{"formula": "vacancy-ordered double perovskite caesium zirconium chloride", "case": "neutral cesium vacancy, 36-site supercell", "xc": "HSE06", "remark": "doubtful: the k-mesh, or the interpolation on it, may be too coarse", "calculated widest gap near the Fermi level [eV]": 3.534, "measured": "Cs2ZrCl6 (Fm-3m): optical gap 4.77 eV (nanostructure, UV-visible absorption onset)"}
{"formula": "TaMnNi14", "sg": "P4/mmm", "case": "neutral N interstitial, 32-atom cell", "xc": "PBEsol", "remark": "doubtful", "largest spin moment on one atom [μB]": 2.947}
{"formula": "Sn2TiO4", "sg": "P42/mbc", "case": "H substituting for O (next to 1 Sn and 2 Ti), 1 in 16", "xc": "PBEsol", "remark": "doubtful: the moment doesn't fit the electron count, so bands are partly filled on this k-mesh", "net spin moment of the cell [μB]": 0.555, "largest spin moment on one atom [μB]": 0.248}
{"formula": "Fr2HCl", "sg": "R-3m", "case": "neutral francium self-interstitial, 28-atom simulation cell, with respect to the elemental phases", "xc": "PBEsol", "defect formation energy [eV]": 2.14}
{"formula": "Ag2GeS2Se", "sg": "Cmc21", "case": "(110) face, t_film = 6.0 Å", "xc": "PBEsol", "surface energy [J/m2]": 0.30}
{"formula": "MnFe2Si", "sg": "Fm-3m", "case": "Sn substituting for Fe, 1 in 16", "xc": "PBEsol", "density of states within about 0.4 eV of the Fermi level [states/eV per atom]": 0.850, "spin polarisation near the Fermi level [%]": 75.74, "net spin moment of the cell [μB]": 26.01, "largest spin moment on one atom [μB]": 2.476}
{"formula": "Hf3TiSe4Te4", "sg": "P3m1", "case": "neutral hafnium antisite on the tellurium site (site 4 of 4), 36-site supercell", "xc": "rVV10", "density of states within about 0.4 eV of the Fermi level [states/eV per atom]": 0.519}
{"formula": "RhAl5", "sg": "I4/mcm", "case": "neutral aluminum vacancy (2-fold site), supercell of 48 atoms, under aluminum-rich conditions", "xc": "PBEsol", "defect formation energy [eV]": 1.68}
{"formula": "anti-rutile dititanium nitride", "xc": "LDA", "density of states within about 0.2 eV of the Fermi level [states/eV per atom]": 0.496}
{"formula": "RbSnCl3", "sg": "R-3", "case": "Tl substituting for Sn, 12.5% Tl", "xc": "HSE06", "calculated widest gap near the Fermi level [eV]": 4.063, "calculated gap between filled and empty levels [eV]": 0.072, "net spin moment of the cell [μB]": 1, "largest spin moment on one atom [μB]": 0.071}
{"formula": "Mg4Sc6HfZr", "sg": "I4/mmm", "xc": "r2SCAN", "density [g/cm³]": 3.742, "mean distance to the nearest neighbour [Å]": 3.174, "lattice constant a [Å]": 4.612, "lattice constant c [Å]": 26.57, "mean distance from Hf to its 12 nearest neighbours [Å]": 3.196, "mean distance from Zr to its 12 nearest neighbours [Å]": 3.196}
{"formula": "Na2YAgI6", "sg": "R3", "case": "neutral I vacancy (3-fold site), 30-atom cell", "xc": "LAK", "calculated widest gap near the Fermi level [eV]": 3.166, "calculated gap between filled and empty levels [eV]": 0.027}
{"formula": "BaAgAlGe2", "sg": "I-4m2", "xc": "MGGAC", "density of states within about 0.4 eV of the Fermi level [states/eV per atom]": 0.240}
{"formula": "La4Ti3O12", "sg": "R-3", "case": "bismuth-for-titanium substitution (site 2 of 2), sublattice concentration 1/6", "xc": "vdW-DF-cx", "remark": "doubtful: it includes the strain energy of another functional's geometry", "substitution energy [eV]": 8.90}
{"formula": "Ca6SO2Cl6", "sg": "P-31m", "xc": "r2SCAN+D3(BJ)", "hole mass (harmonic mean over directions) [m_e]": 1.373, "energy of mixing from Ca2SCl2 and Ca2OCl2 in the P-3m1 structure [meV/atom]": 36.80}
{"formula": "TaW3SSe7", "sg": "Pm", "case": "neutral selenium vacancy (site 2 of 7), 24-site supercell", "xc": "HSE06", "density of states within about 0.4 eV of the Fermi level [states/eV per atom]": 0.136}
{"formula": "Sc2PdAg", "sg": "Fm-3m", "case": "(110) face, t_film = 9.4 Å", "xc": "HSE06", "work function [eV]": 3.44}
{"formula": "Ba8CuGa2", "sg": "C2/m", "case": "(110) face, t_film = 10.8 Å", "xc": "HSE06", "calculated band gap [eV]": 0.00}
{"formula": "Nb6Mn3O11", "sg": "P-3m1", "case": "neutral argon in an interstitial position, 40-site supercell", "xc": "r2SCAN", "remark": "not the ground state", "net spin moment of the cell [μB]": 30, "largest spin moment on one atom [μB]": 4.427}
{"formula": "BaPt4Al4", "sg": "I4/m", "case": "(001) face, t_film = 9.2 Å", "xc": "BEEF-vdW", "remark": "doubtful: it includes the strain energy of another functional's geometry", "surface energy [J/m2]": 1.06}
{"formula": "HfIrIn", "sg": "P-62m", "case": "(10-10) face, t_film = 8.8 Å", "xc": "HSE06", "work function [eV]": 4.16}
{"formula": "WAlO4", "sg": "Cmmm", "case": "(100) surface, 9.5 Å film", "xc": "PBEsol", "work function [eV]": 7.12}
{"formula": "Y8CoIn3", "sg": "P63mc", "case": "neutral Y vacancy (site 4 of 4), 24-atom cell", "xc": "HSE06", "calculated gap between filled and empty levels [eV]": 0.000}
{"formula": "In4Ga3P2As5", "sg": "R3m", "case": "neutral arsenic antisite on the phosphorus site (site 1 of 2), 42-atom simulation cell, with respect to the elemental phases", "xc": "PBEsol", "defect formation energy [eV]": -0.06}